| crystal | symmetry | case | theory | remark | volume per atom [Å³/atom] | expt. |
|---|---|---|---|---|---|---|
| Nb5Si3 (pentaniobium trisilicide) | I4/mcm | biaxially strained by -3.6% in the (110) plane | PBEsol | - | 15 | unstrained Nb5Si3 (I4/mcm): volume = 16.03 Å³/atom (diffraction) |
| Sc3Sb2Te | P-3m1 | - | MACE-MPA-0 (machine-learned potential) | - | 26 | - |
| TaNb2Mo8 | C2/m | biaxially strained by +2% in the (001) plane | PET-OMat-S (machine-learned potential) | - | 17 | - |
| Be2Si2P3As | C2 | - | PET-OMAD-S (machine-learned potential) | - | 17 | - |
| TaNb2WC4 | R-3m | R-3m ordering, 40% unlike pairs | r2SCAN | - | 11 | - |
| TaNbO5 | Pm | biaxially strained by +2.4% in the (001) plane | r2SCAN | - | 14 | - |
| Sc2Pt9Ga | P4/mmm | - | LDA | - | 15 | - |
| BaCdBiF | P4/nmm | - | SevenNet-l3i5 (machine-learned potential) | - | 28 | - |
| BaAl2O4 (barium aluminum oxide) | P6_322 | biaxially strained by -2.4% in the (0001) plane | MACE-MPA-0 (machine-learned potential) | - | 15 | unstrained BaAl2O4 (P6322): volume = 14.88 Å³/atom (diffraction) |
| V2Pd3 | I4/mmm | uniaxial strain ∥ [110]: +1.5% | MEAM (force field) | - | 14 | - |
| V2AuAl | I4/mmm | - | HSE06 | - | 14 | - |
| SrCaPt4Sb4 | P4mm | +1.5% biaxial strain in the (001) plane | PBEsol | - | 23 | - |
| TaW2Rh | Fm-3m | - | BEEF-vdW | - | 16 | - |
| Pb4SnSe2Te3 | R3m | at 4 GPa | GFN1-xTB (tight binding) | - | 26 | - |
| LaSbO4 | I41/a | - | PBEsol | - | 14 | - |
| CoVRhSe4 | Cm | - | PBEsol | - | 17 | - |
| NaIn2Br3 | C2/m | C2 ordering, 50% unlike pairs | HSE06 | - | 34 | - |
| GaBNP | C2/m | - | r²SCAN+rVV10 | - | 14 | - |
| tongbaite (trichromium dicarbide) | - | - | PBEsol | - | 8 | volume = 8.98 Å³/atom (diffraction) |
| InSeBr (indium selenobromide) | P6_3mc | - | PET-OMat-S+D3(BJ) (machine-learned potential) | - | 28 | - |
| YRu2Cd3 | P6/mmm | under 15 GPa | PBEsol | - | 18 | - |
| SrNbNO2 | P4/mmm | - | vdW-DF3-opt2 | - | 13 | - |
| CrFe3 | R-3m | - | WC | - | 11 | - |
| ordered Cd0.5Hg0.5S0.25Te0.75 | P3m1 | - | TM | - | 32 | - |
| ScPd6Sb | P4/mmm | biaxially strained by +2.4% in the (100) plane | r2SCAN | - | 16 | - |
| TaGeNi12Ga2 | I4/mmm | biaxially strained by -3% in the (001) plane | PBEsol | - | 11 | - |
| CoPd3 | R-3m | under 15 GPa | r2SCAN | - | 13 | - |
| C10F8 | P21/c | - | r²SCAN+D3(BJ) | doubtful: two programs disagree under rVV10 | 12 | volume = 11.76 Å³/atom (100 K, diffraction) |
| BeCu2SiTeSe3 | P1 | - | PET-MAD-S 1.6 (machine-learned potential) | - | 21 | - |
| ordered Ba0.5Sr0.5LiP | P-3m1 | - | MACE-MPA-0 (machine-learned potential) | - | 24 | - |
| Mn2CuGa | P4/mmm | - | r2SCAN | doubtful | 14 | - |
| Ag2ZnSnSe3Te | Cm | - | HSE12 | - | 28 | - |